Calculated properties

Formula & Symmetry & Case & Theory & Remark & Volume per atom [Å³ per atom] & observed \\
\hline
CuCoS2 & R-3m & - & DFT-PBEsol & - & 13 & - \\
TiMoS2Se2 & P3m1 & - & DFT (LDA) & - & 19 & - \\
InGaAl2P4 & R3m & - & GFN1-xTB (tight binding) & - & 23 & - \\
hcp yttrium & P63/mmc & biaxially strained by -1.2% in the (0001) plane & MEAM (force field) & - & 33 & unstrained Y (P63/mmc): volume = 33.01 Å³/atom (diffraction) \\
Al5P3As2 & R3m & - & DFT-PBEsol & - & 21 & - \\
lithium iron phosphate & Fdd2 & ferromagnetic (001) sheets with alternating magnetization & DFT-PBE & - & 11 & LiFePO4 (Pnma): volume = 10.41 Å³/atom (293 K, diffraction) \\
GeSb2S4 & R3m & at a pressure of 1.5 GPa & rVV10 & - & 23 & - \\
HZO & I41/a & - & DFT-PBE & - & 11 & - \\
RbTlBi2O4 & C2 & - & DFT-PBE & - & 23 & - \\
WNbSe2Te2 & P3m1 & biaxially strained by +0.8% in the (0001) plane & rev-vdW-DF2 & - & 24 & - \\
La4CuGaO8 & C2/m & - & DFT-PBEsol & - & 14 & - \\
BaPbSn2O6 & Amm2 & biaxially strained by -1.5% in the (100) plane & DFT-r2SCAN & - & 14 & - \\
NbWCo4 & F-43m & - & DFT-PBEsol & - & 12 & - \\
KLiTa2O6 & R32 & - & MACE-MPA-0 (machine-learned potential) & - & 12 & - \\
CaZnSeTe & R3m & - & vdW-DF-cx & - & 31 & - \\
cubic CsPbF3 & Pm-3m & -1.5% biaxial strain in the (001) plane & PBE+D3(BJ) & - & 22 & unstrained CsPbF3 (Pm-3m): volume = 22.12 Å³/atom (diffraction) \\
Co2PtRh & Cmmm & - & PET-OMat-S (machine-learned potential) & - & 13 & - \\
Sn & Pm-3m & at 0.5 GPa & DFT-r2SCAN & - & 28 & Sn (I41/amd) at ambient pressure: volume = 27.06 Å³/atom (298 K, diffraction) \\
In5ScN6 & P31m & - & PET-OMat-S+D3(BJ) (machine-learned potential) & - & 16 & - \\
In4Al2N3As3 & Pmm2 & biaxially strained by -1% in the (001) plane & MACE-MPA-0 (machine-learned potential) & doubtful: it relaxed to a cell whose proportions differ from the given one's by over 8% & 19 & - \\
HgBe3S3Se & P3m1 & - & DFT-PBEsol & - & 17 & - \\
Li4GeSiSe6 & Cm & - & DFT-PBE & - & 24 & - \\
Cs2LiBiBr6 & Fm-3m & [111] axis strained uniaxially by -1% & PBE+D3 & - & 35 & - \\
SrPbZr2O6 & Pmm2 & - & MACE-MPA-0 (machine-learned potential) & - & 15 & - \\
chalcopyrite ZnGeP2 & I-42d & +1.5% uniaxial strain along [001] & DFT-PBEsol & - & 20 & unstrained ZnGeP2 (I-42d): volume = 20.05 Å³/atom (diffraction) \\
InBNSb & P3m1 & - & PET-MAD-S 1.6 (machine-learned potential) & - & 17 & - \\
half-Heusler LiMgAs & - & [001] axis strained uniaxially by +0.75% & MS2 & - & 20 & - \\
InGaNSb & P3m1 & +2% biaxial strain in the (0001) plane & DFT-PBEsol & - & 22 & - \\
Pb3Sn2O7 & I4/mmm & at a pressure of 15 GPa & optB88-vdW & - & 14 & - \\
beta-gallium selenide & - & - & PET-OMAD-S+D3(BJ) (machine-learned potential) & - & 23 & volume = 24.24 Å³/atom (diffraction) \\
Cr3Ru3P2 & Pm & biaxially strained by +1% in the (010) plane & DFT-PBEsol & - & 13 & - \\
silica & Fddd & - & BKS (force field) & - & 14 & SiO2 (P3221): volume = 12.56 Å³/atom (298 K, diffraction) \\